Simulation summary

formula  space group  functional  V/N [Å³ per atom]  experiment
CaIn₆Sn₂  Fmmm, #69  r²SCAN  27  -
Ba₂O₄Ta  I4/mmm, #139  r²SCAN  16  -
GeS₂Sn  Pmc2₁, #26  HSE06  23  -
Ba2InO3Cl  P4/nmm  r²SCAN+rVV10  19  -
In₄KMg₂  Cmmm, #65  PBE  28  -
H₂O₂Sr  P3̄m1, #164  optB86b-vdW  13  -
GaRbSe₂  C2/c, #15  r²SCAN  32  -
CuTaO2F2  Cmcm  r²SCAN+rVV10  13  -
Cu₄MgNi  Cmmm, #65  r²SCAN  12  -
cubic BaCl₂  -  r²SCAN  33  volume = 32.95 Å³/atom (diffraction)
Ba2PdBi4  Amm2  r²SCAN  34  -
Na₆SbSn  P6̄m2, #187  PBEsol  30  -
YGe2  Cmcm  r²SCAN  21  -
AgHoZn₂  Fm3̄m, #225  PBEsol  17  -
Cl₂O₂Sr₂Zn  I4/mmm, #139  r²SCAN+rVV10  18  -
AgCrS₂  R3m, #160  r²SCAN+rVV10  18  volume = 18.11 Å³/atom (diffraction)